Computed values

* rutile VO2 in P42/mnm, (001) surface, 5.7 Å film: DFT (PBE) mean density of states in a window of roughly ±0.2 eV centred on E_F 0.502 states/eV per atom, near-E_F spin polarization 99.22 %, largest local magnetic moment (spin contribution) 0.836 Bohr magnetons
* MgZnO2 in P-4m2, Ag substituting for Mg, 1 in 8: optB88-vdW+U total magnetic moment per cell 1 Bohr magnetons, largest local magnetic moment (spin contribution) 0.310 Bohr magnetons
* ordered Hf₀.₅Ti₀.₅O₂ in #12: B3LYP computed bandgap 4.58 eV; vs lab value: Hf0.5Ti0.5O2 (orthorhombic, Pbcn): optical gap 3.42 eV (film, as deposited, indirect allowed transition, XPS Hf:Ti 0.48:0.52, optical absorption)
* ZnBi in Pbca, (001) surface, 4.1 Å film: DFT (PBEsol) E_surf 0.34 J/m^2
* TaAl₃ in #65, Nb on the Ta site, 1 out of 9: DFT (r2SCAN) mean density of states in a window of roughly ±0.4 eV centred on E_F 0.445 states/eV per atom
* ordered Zr₀.₇₅Ti₀.₂₅O₂ in #121, neutral H at an interstitial site, supercell size: 24 atoms, reference: pure elements: DFT (PBEsol) ΔE_f 1.87 eV
* Pb₃GeSn₂(11-20) in #156, 9.5 Å thick layer: PET-OMAD-S (machine-learned potential) E_surf 0.48 J/m^2
* SiGe₂N₄ in #11, neutral Si antisite on the Ge site (site 2 of 2), supercell size: 28 atoms, reference: pure elements: DFT (PBE) (remark: doubtful: it includes the strain energy of another functional's geometry) ΔE_f -2.53 eV
* In₂Ga₂As₃N in #42: PET-OMAD-S (machine-learned potential) mean atomic volume 21.7 Å^3/atom
* InGa₂P₃ in #36: PET-OMAD-S (machine-learned potential) mean atomic volume 21.8 Å^3/atom
* delafossite AgInO2 in R-3m, Zn substituting for Ag, 1 in 7: DFT (PBEsol) unit-cell edge length a 3.291 angstrom, c 18.71 angstrom, average distance from the impurity site to the 2 nearest atoms 1.846 angstrom, atomic volume change ΔΩ/Ω_0 0.368 %
* Ga2Al2As3Sb in R3m, (11-20) surface, 6.1 Å film: DFT (PBEsol) ionisation energy 5.06 eV
* MoRuN₂(11-20) in #194, 5.8 Å thick layer: PW91 work function 4.28 eV
* ZrSSe in P-3m1, sheet, 1 layer: DFT-LDA (remark: doubtful) ionisation energy 5.95 eV
* Ni₄MnCu₃ in #139, Pd on the Cu site (next to 4 Cu and 8 Ni), x_Pd = 8.33%: DFT (PBE) total magnetic moment per cell 20.14 Bohr magnetons, largest local magnetic moment (spin contribution) 3.394 Bohr magnetons
* ordered TiSi₀.₅Ge₀.₅(010) in #12, 5.4 Å thick layer: DFT (r2SCAN) mean density of states in a window of roughly ±0.2 eV centred on E_F 0.825 states/eV per atom
* Zn5S3Se2 in R3m, (11-20) surface, 5.8 Å film: DFT (PBE) ionisation energy 5.84 eV
* ordered InTe₀.₅Se₀.₅, ultrathin sheet: LAK (remark: doubtful) ionisation energy 5.82 eV
* NaLiTa₂O₆ in #146, Mg on the Na site, 1 out of 4: DFT-LDA (remark: doubtful: it includes the strain energy of another functional's geometry) ΔE_sub -0.33 eV
* ordered Sc₀.₅Ga₀.₅N in #156, neutral N self-interstitial, 36-atom supercell: DFT (PBEsol) computed HOMO-LUMO gap 0.341 eV
* ZrN in #194: DFT-LDA mean density of states in a window of roughly ±0.2 eV centred on E_F 0.257 states/eV per atom
* Ti₆GaAl₅ in #12: PET-MAD-S 1.6 (machine-learned potential) mean atomic volume 16.0 Å^3/atom
* SnCuO2 in P4mm: PBE+D3(BJ) mean density of states in a window of roughly ±0.2 eV centred on E_F 0.452 states/eV per atom, average band velocity magnitude at E_F 3.312 10⁵ m/s
* TiSiC₂(11-20) in #186, 8.0 Å thick layer: DFT (PBEsol) electron affinity χ 3.51 eV
* VW₃(010) in #65, 8.9 Å thick layer: WC computed bandgap 0.00 eV
* PtAuMg₆ in #187: EAM (force field) compression modulus 59 GPa
* Pt2Pd3 in Immm: MACE-MPA-0 (machine-learned potential) G_H 57.38 GPa, E_Hill 156.5 GPa
* AgCuPdSn(100) in #31, 4.5 Å thick layer: DFT (PBE) computed bandgap 0.00 eV
* TaSiC₂ in #186: DFT (PBEsol) single-crystal elastic constant C33 348.2 GPa, single-crystal elastic constant C44 69.46 GPa
* HfZrCN in P4/mmm, (110) surface, 6.9 Å film: PET-OMat-S (machine-learned potential) E_surf 1.38 J/m^2
* monoclinic ZrO₂ in #14: MACE-MPA-0+D3(BJ) (machine-learned potential) mean atomic volume 12.1 Å^3/atom; vs lab value: volume 11.74 Å³/atom (diffraction)
* Cd₂Zn₃S₄Se(11-20) in #160, 4.0 Å thick layer: DFT (r2SCAN) ionisation energy 6.21 eV